First-principles data

According to r²SCAN, the Hf-Cd-Ga compound HfCdGa2 (C2/m, No. 12) has a mean atomic volume of 17.9 Å^3/atom.
At the HSE06 level, the Nb-Ni compound NbNi5 (F-43m, No. 216) shows a lowest optical-branch frequency at the BZ center (negative for an imaginary mode) of 112.3 cm-1.
At the HSE06 level, LaAuSO2 (P21) (-3.6% biaxial strain in the (001) plane, other dimensions held) shows an average nearest-neighbor distance of 2.117 Å, a minimum first-shell coordination distance d_min of S of 2.290 Å and a maximum first-shell S–neighbour separation r_max of 2.290 Å.
According to HSE06+D3, α-nitrogen (Pa-3, No. 205) has a calculated energy band gap of 9.57 eV. As measured, N2 (Pa-3) has an optical gap of 8.5 eV (film, 6 K, VUV absorption).
According to r²SCAN+rVV10, Na2Ni2PdSe4 (C2/m) has a mean atomic volume of 20.7 Å^3/atom.
According to GGA-PBEsol, ZrMoTi2Si4 (zirconium molybdenum titanium silicide) (Pm, No. 6) has a lowest optical-branch frequency at the BZ center (negative for an imaginary mode) of 147.5 cm-1.
According to GAM, Cs2Pb2O3 (cesium lead oxide) (R-3m, No. 166) has an elastic constant C13 of 4.02 GPa, an elastic constant C33 of 27.90 GPa, an elastic constant C44 of 7.00 GPa, a Poisson's ratio νH in the Hill approximation of 0.226, a polycrystalline longitudinal sound velocity of 2.481 km s⁻¹ and a transverse wave speed cT in a polycrystalline solid of 1.476 km s⁻¹.
According to GGA-PBEsol, the Ag-Cu-Ga compound AgCuGa2 (I-4m2, No. 119) has an elastic constant C44 of 7.36 GPa, a ħω_p (directional average) of 8.688 eV, a free-carrier plasma energy in the ab plane of 8.869 eV, a Drude plasma frequency for light polarized along c of 8.315 eV, a directionally averaged resistivity–mean free path product of 7.337 10⁻¹⁶ Ω m² and a basal-plane ρλ of 7.238 10⁻¹⁶ Ω m².